Simulation summary

PbTa2O6 in Pnma, [001] axis strained uniaxially by -0.8% by GGA-PBEsol -> maximum distance from Pb to its first-shell neighbors 2.713 Å, average Poisson strain 0.268 %
CaMn3Co4O12 in Im-3 by PBE+U -> unit cell dimension a 7.335 Å
Pb2SeTe in P4mm, +0.5% uniaxial strain along [001] by GFN1-xTB (tight binding) -> E(ε) − E(0) 0.097 meV atom⁻¹, uniaxial stress σ (positive in tension) 0.214 GPa
Sc3InN4 in P2/m by LDA -> calculated energy gap 0.5 eV
Al2PAs in Pm by r²SCAN -> calculated energy gap 1.7 eV
Ti2SSe3, sheet, on the lattice of Sn2SSe3 by GGA-PBEsol -> hole eff. mass (directional harmonic avg.) 0.241 mₑ
NaAlMo2O8 in P2 by PW91 (remark: doubtful: it includes the strain energy of another functional's geometry) -> enthalpy of formation -2.2 eV atom⁻¹
SnGeS2 in P2_1/m, at the lattice parameters of SnGeSe2 by SCAN -> hole eff. mass (directional harmonic avg.) 0.508 mₑ
TaSSe, two-dimensional structure by LDA (remark: doubtful) -> work function φ 5.8 eV
Cd3SeTe2 in Imm2 by LDA -> calculated direct gap Eg,dir 0.253 eV
fluorite-type PtSn2 in Fm-3m by GGA-PBEsol -> elastic stiffness coefficient c44 23.75 GPa
Ga2AlN3 in Cc by HSE06@PBE -> calculated energy gap 3.6 eV [measured: Ga2AlN3 (alloy, P63mc): band gap 4.09 eV (film, photoluminescence peak)]
AlAs, uniaxial strain ∥ [111]: +1.5%, transverse dimensions constant by GGA-PBEsol -> calculated energy gap 1.3 eV [measured: unstrained AlAs (F-43m): band gap 2.2 eV (0 K)]
Ge in Ia-3, under biaxial strain of -1.5% in the (110) plane by GGA-PBE -> DOS near EF (about ±0.2 eV) 0.204 states/eV per atom, E(ε) − E(0) 3.862 meV atom⁻¹, average in-plane normal stress (+ tensile, − compressive) -1.842 GPa
Ru, under biaxial strain of -3.6% in the (11-20) plane by r²SCAN -> DOS near EF (about ±0.2 eV) 0.738 states/eV per atom, mean carrier speed at the Fermi energy 6.953 10⁵ m/s, E(ε) − E(0) 85.24 meV atom⁻¹, average in-plane normal stress (+ tensile, − compressive) -28.36 GPa
Sr2AsH in P4/mmm, under biaxial strain of -2% in the (001) plane by GGA-PBE (remark: doubtful) -> DOS near EF (about ±0.2 eV) 0.034 states/eV per atom